orthorhombic ordered GaP$_{0.6}$As$_{0.4}$ (Imm2, #44), constrained to the In$_{5}$P$_{3}$As$_{2}$ lattice; optB88-vdW; computed energy gap: 0.0 eV; vs experimental value: unstrained GaP0.6As0.4 (alloy, F-43m): band gap 2.1 eV (300 K)